Calculated properties

Al2SiO5 [C2/c, No. 15]; r2SCAN+D3(BJ); calculated lowest direct bandgap 6.913 eV; vs experiment: Al2SiO5 (Pnma): band gap = 9.1 eV (single crystal, XPS valence edge plus core-level electron energy loss onset)